How well do first-principles methods describe SrBe(OH)4 (I41/acd)?

Volume
- calculated, r2SCAN meta-GGA: 9.64 Å³/atom
- experiment: 9.79 Å³/atom (293 K, diffraction)